Calculated properties

Zr2SeS3 (space group R-3m, #166) | r²SCAN+rVV10 | atomic volume: 24 Å³ per atom
SnMo6S8 (space group R-3, #148) | DFT (r2SCAN) | atomic volume: 19 Å³ per atom; vs experiment: volume 18.43 Å³/atom (diffraction)